We ran PET-OMat-S+D3(BJ) (machine-learned potential) on tetragonal ordered SrSe<sub>0.8</sub>Te<sub>0.2</sub> (space group No. 87) (remark: without LO-TO splitting) and found that its highest optical phonon frequency at Γ is 172 cm⁻¹.

We ran PET-OMAD-S (machine-learned potential) on rhombohedral ordered CdS<sub>0.2</sub>Se<sub>0.4</sub>Te<sub>0.4</sub> (space group No. 160) (remark: without LO-TO splitting) and found that its highest optical phonon frequency at Γ is 202 cm⁻¹.

We ran LDA+SOC on trigonal ordered Cd<sub>0.75</sub>Zn<sub>0.25</sub>S<sub>0.5</sub>Te<sub>0.5</sub> (space group No. 156) (at 6 GPa) (remark: without LO-TO splitting) and found that its highest optical phonon frequency at Γ is 347 cm⁻¹.

We ran PBEsol on orthorhombic LaAlSe<sub>2</sub> (lanthanum aluminum selenide) (space group No. 31) (remark: without LO-TO splitting) and found that its highest optical phonon frequency at Γ is 328 cm⁻¹.

When cubic RbMgCl<sub>3</sub> (rubidium magnesium chloride) (space group No. 221) (+0.5% biaxial strain in the (110) plane) is calculated with PET-OMAD-S+D3(BJ) (machine-learned potential) (remark: without LO-TO splitting), the highest optical phonon frequency at Γ is 307 cm⁻¹.

We ran PBEsol on tetragonal Ta-Ir-Cu compound TaIr<sub>2</sub>Cu (space group No. 139) (+1.6% biaxial strain in the (001) plane, other dimensions held) (remark: without LO-TO splitting) and found that its highest optical phonon frequency at Γ is 192 cm⁻¹.

We ran PBEsol on monoclinic Zr-Co-Ni compound Zr<sub>2</sub>CoNi (space group No. 11) (-0.5% biaxial strain in the (001) plane) (remark: without LO-TO splitting) and found that its highest optical phonon frequency at Γ is 225 cm⁻¹.

We ran PET-MAD-S 1.6 (machine-learned potential) on tetragonal ZnInAlTe<sub>4</sub> (zinc indium aluminum telluride) (space group No. 82) (remark: without LO-TO splitting) and found that its highest optical phonon frequency at Γ is 308 cm⁻¹.

We ran r²SCAN on rhombohedral Ga<sub>2</sub>Al<sub>5</sub>N<sub>7</sub> (gallium aluminum nitride) (space group No. 160) (remark: without LO-TO splitting) and found that its highest optical phonon frequency at Γ is 876 cm⁻¹.

We ran PET-OMat-S (machine-learned potential) on TlLi2AsBr6 (space group R-3) (keeping the Li2TlSbBr6 lattice) (remark: without LO-TO splitting) and found that its highest optical phonon frequency at Γ is 248 cm⁻¹.

When ecandrewsite (TiZnO<sub>3</sub>) (+0.75% uniaxial strain along [0001]) is calculated with PBEsol (remark: without LO-TO splitting), the highest optical phonon frequency at Γ is 687 cm⁻¹.

We ran r2SCAN+D3(BJ) on BaMgBiF (space group P4/nmm) (+2% biaxial strain in the (001) plane, other dimensions held) (remark: without LO-TO splitting) and found that its highest optical phonon frequency at Γ is 264 cm⁻¹.

We ran r2SCAN+D4 on Ba2ZnF6 (space group P-3m1) (remark: without LO-TO splitting) and found that its highest optical phonon frequency at Γ is 455 cm⁻¹.

When tetragonal Ca-Sc-Os compound Ca<sub>3</sub>Sc<sub>2</sub>Os (space group No. 123) is calculated with SevenNet-0 (machine-learned potential) (remark: without LO-TO splitting), the highest optical phonon frequency at Γ is 230 cm⁻¹.

We ran MACE-MPA-0 (machine-learned potential) on orthorhombic Mg-Sc-In compound MgSc<sub>2</sub>In (space group No. 47) (remark: without LO-TO splitting) and found that its highest optical phonon frequency at Γ is 233 cm⁻¹.

We ran PET-OMat-S (machine-learned potential) on rhombohedral GaSrB<sub>2</sub>O<sub>6</sub> (space group No. 148) (remark: without LO-TO splitting) and found that its highest optical phonon frequency at Γ is 1175 cm⁻¹.

When rhombohedral Ta<sub>2</sub>BaAs<sub>2</sub>O<sub>11</sub> (space group No. 166) is calculated with r²SCAN (remark: without LO-TO splitting), the highest optical phonon frequency at Γ is 1067 cm⁻¹.

We ran r²SCAN on orthorhombic In<sub>2</sub>AlSb<sub>3</sub> (indium aluminum antimonide) (space group No. 44) (remark: without LO-TO splitting) and found that its highest optical phonon frequency at Γ is 302 cm⁻¹.

Experimentally, unstrained PbTiO3 (tetragonal, P4mm) has a highest zone-centre phonon of 794 cm⁻¹ (single crystal, A1(LO3) mode, Raman). We ran r²SCAN on tetragonal PbTiO3 (space group P4mm) (-2% uniaxial strain along [100]) (remark: without LO-TO splitting) and found that its highest optical phonon frequency at Γ is 754 cm⁻¹.

When orthorhombic Sc<sub>3</sub>P<sub>2</sub>Se (space group No. 71) (on the lattice of Sc3As2Se) is calculated with HSE06 (remark: without LO-TO splitting), the highest optical phonon frequency at Γ is 311 cm⁻¹.

When orthorhombic ordered GaAs<sub>0.4</sub>Sb<sub>0.6</sub> (space group No. 44) (on the lattice of Al5As2Sb3) is calculated with r²SCAN (remark: without LO-TO splitting), the highest optical phonon frequency at Γ is 250 cm⁻¹.

When ScCoIr2B2 (space group Cccm) (+1% biaxial strain in the (010) plane) is calculated with PET-OMat-S (machine-learned potential) (remark: without LO-TO splitting), the highest optical phonon frequency at Γ is 788 cm⁻¹.

When ZnIn2 (space group I4/mcm) is calculated with PBEsol (remark: without LO-TO splitting), the highest optical phonon frequency at Γ is 160 cm⁻¹.

We ran PET-OMat-S (machine-learned potential) on monoclinic Pb<sub>2</sub>MgBr<sub>5</sub>Cl (space group No. 8) (remark: without LO-TO splitting) and found that its highest optical phonon frequency at Γ is 277 cm⁻¹.

When VRhCo4 (space group F-43m) is calculated with r²SCAN (remark: doubtful; without LO-TO splitting), the highest optical phonon frequency at Γ is 418 cm⁻¹.

We ran r²SCAN on tetragonal Zr-Pt-Pd compound ZrPtPd<sub>2</sub> (space group No. 123) (remark: without LO-TO splitting) and found that its highest optical phonon frequency at Γ is 193 cm⁻¹.

When trigonal CsRb<sub>2</sub>Br<sub>3</sub> (cesium rubidium bromide) (space group No. 164) (on the lattice of CsRb2Cl3) is calculated with N12 (remark: without LO-TO splitting), the highest optical phonon frequency at Γ is 121 cm⁻¹.

When hexagonal W<sub>2</sub>GaC (tungsten gallium carbide) (space group No. 194) (at 6 GPa) is calculated with MACE-MPA-0 (machine-learned potential) (remark: without LO-TO splitting), the highest optical phonon frequency at Γ is 427 cm⁻¹.

When Ti2ZnGe3 (space group Amm2) is calculated with r²SCAN (remark: without LO-TO splitting), the highest optical phonon frequency at Γ is 310 cm⁻¹.

We ran PET-OMat-S (machine-learned potential) on tetragonal Nb-Rh-Al compound NbRh<sub>2</sub>Al<sub>3</sub> (space group No. 123) (-2% biaxial strain in the (001) plane) (remark: without LO-TO splitting) and found that its highest optical phonon frequency at Γ is 376 cm⁻¹.

In experiments on unstrained AlAs (zinc blende, F-43m), the highest zone-centre phonon is 363 cm⁻¹ (Raman). When tetragonal AlAs (aluminum arsenide) (space group No. 136) (-1.2% uniaxial strain along [110]) is calculated with r²SCAN (remark: without LO-TO splitting), the highest optical phonon frequency at Γ is 381 cm⁻¹.

In experiments on NiWO4 (P2/c), the highest zone-centre phonon is 892 cm⁻¹ (monoclinic wolframite, single crystal, 300 K, polarized Raman scattering). We ran HSE06 on monoclinic NiWO<sub>4</sub> (nickel tungsten oxide) (space group No. 13) (remark: not the ground state; without LO-TO splitting) and found that its highest optical phonon frequency at Γ is 915 cm⁻¹.